At the PET-OMat-S (machine-learned potential) level, BeCdHgSe3 [P3m1] (remark: without LO-TO splitting) shows a highest phonon wavenumber at q = 0 (without LO–TO splitting) of 506 cm-1.
According to DFT-PBEsol, wurtzite BeTe ((0001)-plane biaxial strain: -2.25%, cell clamped out of plane) (remark: without LO-TO splitting) has a highest phonon wavenumber at q = 0 (without LO–TO splitting) of 532 cm-1. In the lab, BeTe (F-43m) shows a highest zone-centre phonon of 461 cm⁻¹ (film, Raman scattering).
According to DFT (r2SCAN), GaAl2Sb2As [P3m1] (+3% biaxial strain in the (10-10) plane) (remark: without LO-TO splitting) has a highest phonon wavenumber at q = 0 (without LO–TO splitting) of 335 cm-1.
At the AM05 level, B20 CoGe [P2_13] (remark: without LO-TO splitting) shows a highest phonon wavenumber at q = 0 (without LO–TO splitting) of 301 cm-1.